Crystal  Symmetry  Theory  Mean atomic volume [Å³/atom]  lab value
PbZr3Si4O16  I-42d  r2SCAN+rVV10  11  -
LiPt  Pm-3m  PBE  13  LiPt (P-6m2): volume 13.62 Å³/atom (diffraction)
NaLi2Au  Fm-3m  r2SCAN  18  -
TmAgS2  I41md  r2SCAN  21  -
2H-copper scandium oxide  P63/mmc  HSE06  13  volume 12.78 Å³/atom (200 K, diffraction)
Ti2TaNb  Immm  r2SCAN+rVV10  18  -
Li2PO2N  Aem2  r2SCAN  10  -
CuAu-ordered GaAlAs2  -  r2SCAN+rVV10  23  -
HfVAs  I4/mmm  r2SCAN  16  -
BaCu5S4  Cm  r2SCAN  18  -
Li3AgRe4O8F16  P1  r2SCAN+rVV10  13  -
DyCoSi  Pnma  r2SCAN  16  volume 16.86 Å³/atom (diffraction)
BaLu4In5  P4/mmm  PBE  28  -
rock-salt SrO  Fm-3m  r2SCAN  17  volume 17.01 Å³/atom (diffraction)
β-molybdenum(IV) telluride  -  r2SCAN+rVV10  26  MoTe2 (P63/mmc): volume 24.96 Å³/atom (diffraction)
BaYSnS  Cmcm  r2SCAN  30  -